Ba3SrAu2O (C2/m) was studied in optB88-vdW, where its density of states within about 0.4 eV of the Fermi level equals 0.691 states/eV per atom. Within BEEF-vdW, Ti2CrIr2CuGa2 (P-4m2) (P-4m2 atomic arrangement with 100% mixed pairs) is found to have a density of states within about 0.4 eV of the Fermi level of 0.505 states/eV per atom, a spin polarisation near the Fermi level of -32.60 % and a largest spin moment on one atom of 1.748 μB. Within PBEsol+SOC, Sr2CuNiO3Se (P4/nmm) is found to have a density of states within about 0.4 eV of the Fermi level of 0.442 states/eV per atom, a largest spin moment on one atom of 0.805 μB and a largest orbital moment on one atom, in size of 0.052 μB. Within PBEsol, Hf6Zn4InPb (I4/mmm) is found to have a density of states within about 0.4 eV of the Fermi level of 0.730 states/eV per atom. Within PBEsol, Pd2GaS3 (Cm) is found to have a density of states within about 0.4 eV of the Fermi level of 0.345 states/eV per atom. Measurements on NaVO2 (C2/m) find an ordered moment of 0.98 μB (powder, for V). Within GAM, NaVO2 (P2/c) is found to have a density of states within about 0.4 eV of the Fermi level of 0.626 states/eV per atom and a largest spin moment on one atom of 1.674 μB. Within MS-PBEl, ZrCr6Ge6 (P6/mmm) is found to have a density of states within about 0.4 eV of the Fermi level of 0.698 states/eV per atom. UIr6Ge6 (P6/mmm) was studied in HSE06 (remark: not the ground state), where its density of states within about 0.4 eV of the Fermi level equals 0.224 states/eV per atom, its spin polarisation near the Fermi level equals -2.42 % and its largest spin moment on one atom equals 1.852 μB. Within PBEsol, Y3Li4Ge4 (Immm) (at the lattice parameters of Y3Cu4Ge4) is found to have a density of states within about 0.4 eV of the Fermi level of 0.236 states/eV per atom. FeIr3 (Pm-3m) (under uniaxial strain of +0.75% in the [110] direction) was studied in PBEsol, where its density of states within about 0.4 eV of the Fermi level equals 1.106 states/eV per atom, its largest spin moment on one atom equals 2.267 μB, its energy relative to the unstrained cell equals 1.126 meV/atom and its uniaxial stress, positive in tension equals 3.648 GPa. Within r2SCAN, WTi3S4Se4 (R3m) is found to have a density of states within about 0.4 eV of the Fermi level of 0.424 states/eV per atom. Within optB88-vdW, Ti2NbMoS8 (Pmm2) (under uniaxial strain of -1% in the [100] direction) is found to have a density of states within about 0.4 eV of the Fermi level of 0.488 states/eV per atom.